Calculated properties

* ordered Hf0.5Zr0.5Se1.75Te0.25 (Cm), at a pressure of 6 GPa: rVV10 volume 23.6 Å³/atom
* ordered SrZr0.75Hf0.25O3 (P4/mmm), at a pressure of 2 GPa: PET-OMAD-S (machine-learned potential) volume 13.8 Å³/atom
* Mg2Pt9Au (P4/mmm): PET-OMat-S (machine-learned potential) volume 15.7 Å³/atom
* MnCo4Te6 (R-3), -3% biaxial strain in the (0001) plane: DFT-PBEsol (remark: not the ground state) volume 18.1 Å³/atom
* MnPtS2 (R-3m), non-spin-polarized: DFT-PBEsol volume 14.4 Å³/atom
* Ti7Mo6 (R-3m): DFT (r2SCAN) volume 16.7 Å³/atom
* mercury selenide (HgSe) (P6_3/mmc): PET-MAD-S 1.6 (machine-learned potential) volume 29.7 Å³/atom; vs lab value: HgSe (F-43m): volume = 28.07 Å³/atom (diffraction)
* HgAsP (R3m): PET-OMAD-S (machine-learned potential) volume 23.3 Å³/atom
* ordered NaSi0.75Ge0.25 (Pmm2), -0.5% biaxial strain parallel to (010): DFT-PBEsol volume 23.6 Å³/atom
* V2Pd3 (I4/mmm): DFT-PBEsol volume 13.8 Å³/atom
* CoIrNiAl (Pmmm): DFT (r2SCAN) (remark: doubtful) volume 12.4 Å³/atom
* Ba2CdB2O6 (R-3m): DFT (r2SCAN) volume 13.6 Å³/atom
* ScFe2Ga4 (I4/mmm), at a pressure of 2 GPa: MACE-MPA-0 (machine-learned potential) volume 14.4 Å³/atom
* ordered GaP0.25As0.25Sb0.5 (Cm): DFT (r2SCAN) volume 25.1 Å³/atom
* Ta2CrRu (P4/mmm): DFT (r2SCAN) volume 15.1 Å³/atom
* Ti2CoVSi2 (R3m): DFT-PBEsol volume 14.0 Å³/atom
* Mn2Mg5Ga (Pbam): r2SCAN+rVV10 volume 18.7 Å³/atom
* Ga5N4P (I-4m2), +0.5% biaxial strain parallel to (001): SG4 volume 12.8 Å³/atom
* TiMoCo (P3m1): DFT-PBEsol volume 13.9 Å³/atom
* NbRu4Al3 (Cmmm): DFT-PBEsol volume 13.8 Å³/atom
* MnW3Co8 (P-4m2): DFT-PBEsol volume 11.5 Å³/atom
* matlockite-type gadolinium oxychloride, -1.5% [001] uniaxial strain: DFT-PBEsol volume 16.8 Å³/atom
* ordered Cd0.75Hg0.25Te (Pm-3m): r2SCAN+D3(BJ) volume 27.7 Å³/atom
* Sn2TiSe3Te3 (Cm): r2SCAN+rVV10 volume 28.4 Å³/atom
* UAl2 (Fd-3m): BEEF-vdW (remark: doubtful) volume 19.4 Å³/atom
* LiRuS3 (R-3): DFT (r2SCAN) volume 17.3 Å³/atom
* Ba6ZrO8 (Fm-3m): PET-MAD-S 1.6+D3(BJ) (machine-learned potential) volume 20.6 Å³/atom
* C4Se6 (P2_1/c): rVV10 volume 22.3 Å³/atom
* TaNb2MoS8 (P-6m2): GFN1-xTB (tight binding) (remark: doubtful: it relaxed to a cell whose proportions differ from the given one's by over 8%) volume 16.8 Å³/atom
* Sc2FeGaC (P4/mmm): vdW-DF2 volume 15.9 Å³/atom
* SnGe2SeTe2 (Cm): DFT (LDA) volume 26.1 Å³/atom
* HfTaSi2C4 (P3m1): DFT (r2SCAN) volume 12.7 Å³/atom